{"compound": "tantalum pentoxide", "space_group": "Cmmm", "system": "(010) face, 6.6 Å thick film", "method": "PBE+rVV10L", "EA [eV]": 3.71, "experimental value": "Ta2O5 (phase not stated): electron affinity 3.3 eV"}
{"compound": "InGa3AlPAs4", "space_group": "Cm", "method": "PET-OMat-S (machine-learned potential)", "bulk modulus B [GPa]": 60}
{"compound": "MoTiZrHfSi8", "space_group": "P2", "method": "AM05", "near-Fermi-level density of states (DOS, window half-width ≈ 0.4 eV) [states/eV per atom]": 0.312, "ΔH_mix relative to Zr2TiMoSi8 (P2) and Hf2TiMoSi8 (P2) [meV per atom]": 0.736}
{"compound": "MgCdSn2O6", "space_group": "R3", "system": "neutral Mg-on-Cd antisite, 40-atom cell", "method": "HSE06@PBE", "theoretical max. energy gap near EF [eV]": 3.210, "theoretical occupied-unoccupied gap [eV]": 3.210}
{"compound": "TiO", "space_group": "P-6m2", "system": "(11-20) surface, 4.2 Å film", "method": "LDA", "remark": "doubtful: it includes the strain energy of another functional's geometry", "surface formation energy [J/m2]": 2.78}
{"compound": "β-cobalt", "method": "PBEsol", "mean atomic volume [Å^3/atom]": 10.4, "experimental value": "volume 11.13 Å³/atom (diffraction)"}
{"compound": "Ti2PbSrO6", "space_group": "Pmm2", "system": "neutral native O interstitial, 40 atoms per supercell", "method": "r2SCAN0", "theoretical max. energy gap near EF [eV]": 4.194, "theoretical occupied-unoccupied gap [eV]": 4.194, "experimental value": "Pb0.5Sr0.5TiO3 (alloy): optical gap 3.55 eV (film)"}
{"compound": "gallium phosphide", "system": "(11-20)-oriented film, ~8 Å thick, outermost P replaced by As", "method": "PBEsol", "VBM depth below vacuum [eV]": 5.35}
{"compound": "D03-ordered triiron aluminide", "system": "In at the Al position, 1 of 8 replaced", "method": "r²SCAN", "total spin moment ms of the cell [Bohr magnetons]": 57.03, "maximum site-projected spin moment [Bohr magnetons]": 2.547}
{"compound": "Al2Zr5C3", "space_group": "C2/m", "system": "B at the C position (site 1 of 2), 1 of 9 replaced", "method": "PBEsol", "near-Fermi-level density of states (DOS, window half-width ≈ 0.4 eV) [states/eV per atom]": 0.385}
{"compound": "InSc3Y2N6", "space_group": "Pm", "method": "PET-MAD-S 1.6 (machine-learned potential)", "bulk modulus B [GPa]": 143}
{"compound": "VRuSi", "space_group": "F-43m", "system": "(110) surface, 6.0 Å film", "method": "PBE", "theoretical E_gap [eV]": 0.00}